Computed values

| crystal | space group | experimental value | method | result |
|---|---|---|---|---|
| rhombohedral ordered RaW$_{0.5}$Mo$_{0.5}$O$_{3}$ | R$\bar{3}$m, No. 166 | - | r2SCAN+U | formation energy -2.59 eV/atom |
| beta-LiAsSe$_{2}$ | - | - | r2SCAN+D4 | ρ 4.51 g/cm3; decomposition energy (negative if stable) -18 meV atom⁻¹ |
| tetragonal ZnBeIr$_{2}$ | P4/mmm, No. 123 | - | r²SCAN | total magnetic moment per atom 0.00 Bohr magnetons per atom |
| monoclinic Cs$_{2}$NiO$_{4}$ | C2/c, No. 15 | - | r2SCAN+U | formation energy -1.12 eV/atom |
| tetragonal In$_{2}$AgLiTe$_{4}$ | P$\bar{4}$2c, No. 112 | - | r²SCAN | computed band-gap energy 0.92 eV |
| cubic Rh$_{2}$TiSc | Fm$\bar{3}$m, No. 225 | - | r²SCAN | formation energy -0.90 eV/atom |
| cubic Ru$_{3}$NbC | Pm$\bar{3}$m, No. 221 | - | r2SCAN+rVV10 | ρ 10.43 g/cm3; decomposition energy (negative if stable) 215 meV atom⁻¹; cohesive energy per atom 6.96 eV/atom; Fermi-level density of states 0.69 per eV per atom |
| orthorhombic ReRb$_{2}$N$_{3}$ | Cmcm, No. 63 | - | GGA-PBE | ρ 4.79 g/cm3; cohesive energy per atom 4.50 eV/atom |
| orthorhombic CuBaO$_{2}$ | Pnma, No. 62 | - | r²SCAN | total magnetic moment per atom 0.00 Bohr magnetons per atom |
| rhombohedral EuCN$_{2}$ | R$\bar{3}$m, No. 166 | - | r2SCAN+U, with Eu²⁺ and U = 5 eV | r2SCAN+U energy of the lowest unoccupied 4f state 11.9 eV; top of the occupied 4f states (r2SCAN+U) 1.4 eV |
| monoclinic CoNiK$_{2}$Cl$_{6}$ | P2$_{1}$/m, No. 11 | - | r2SCAN+U+rVV10 | atomic volume 22.3 Å^3/atom |
| orthorhombic Mn$_{3}$HF$_{5}$ | Pmn2$_{1}$, No. 31 | - | r2SCAN+U | compression modulus 82 GPa |
| ZrCl3 | Cmcm | - | r2SCAN+rVV10 | total magnetic moment per atom 0.00 Bohr magnetons per atom |
| B2 CsF | - | CsF (Fm-3m): formation enthalpy = -553.4 kJ/mol (298.15 K, evaluated thermochemical data) | r2SCAN0 | formation energy -2.81 eV/atom |
| monoclinic CuAgSe | C2/m, No. 12 | - | r2SCAN+rVV10 | compression modulus 49 GPa |
| triclinic RuNiKO$_{4}$ | P$\bar{1}$, No. 2 | - | r2SCAN+U | formation energy -1.42 eV/atom |
| γ-In$_{2}$S$_{3}$ | - | In2S3 (R-3c): volume = 21.83 Å³/atom (diffraction) | r²SCAN | atomic volume 23.6 Å^3/atom |
| hexagonal IrWB$_{4}$ | P$\bar{6}$m2, No. 187 | - | r²SCAN | total magnetic moment per atom 0.00 Bohr magnetons per atom |
| orthorhombic Pd$_{4}$Ti$_{2}$Ge$_{3}$ | Amm2, No. 38 | - | GGA-PBE | total magnetic moment per atom 0.00 Bohr magnetons per atom |
| MnNi3H | Pm-3m | - | r²SCAN | ρ 8.20 g/cm3; decomposition energy (negative if stable) 6 meV atom⁻¹; cohesive energy per atom 4.06 eV/atom; Fermi-level density of states 0.64 per eV per atom |
| ThRu2Ge2 | I4/mmm | - | r²SCAN | ρ 10.56 g/cm3; cohesive energy per atom 6.00 eV/atom; Fermi-level density of states 0.45 per eV per atom |
| tetragonal Ir$_{4}$Ni$_{3}$Re$_{2}$ | P4/mmm, No. 123 | - | r²SCAN | total magnetic moment per atom 0.11 Bohr magnetons per atom |
| RbInMo2O8 | P-3 | - | r²SCAN | modulus of rigidity (G) 13.7 GPa; Young's modulus 30 GPa |
| SrYPd6 | Fm-3m | - | r²SCAN | atomic volume 17.8 Å^3/atom |
| orthorhombic PdMg$_{2}$Eu | Cmcm, No. 63 | - | GGA-PBE | compression modulus 43 GPa |
| AlPO4 | P21 | - | HSE | total magnetic moment per atom 0.00 Bohr magnetons per atom |
| Cu(OH)F | Pna21 | - | r²SCAN | ρ 4.76 g/cm3; decomposition energy (negative if stable) 26 meV atom⁻¹; cohesive energy per atom 3.77 eV/atom |
| tetragonal WTl$_{2}$F$_{6}$ | I4/mmm, No. 139 | - | r2SCAN+rVV10 | computed smallest valence-to-conduction band separation at the same k-point 0.71 eV |
| FeThI5Br | C2/m | - | r2SCAN+U | formation energy -1.09 eV/atom |
| rhombohedral Be$_{17}$Sc$_{2}$ | R$\bar{3}$m, No. 166 | - | GGA-PBE | modulus of rigidity (G) 128 GPa; Young's modulus 279 GPa |
| monoclinic RuC$_{3}$O$_{3}$Br$_{2}$ | C2/m, No. 12 | - | r2SCAN+rVV10 | atomic volume 18.9 Å^3/atom |
| rhombohedral Zn$_{3}$Au$_{6}$Sr$_{2}$ | R$\bar{3}$c, No. 167 | - | r²SCAN | formation energy -0.59 eV/atom |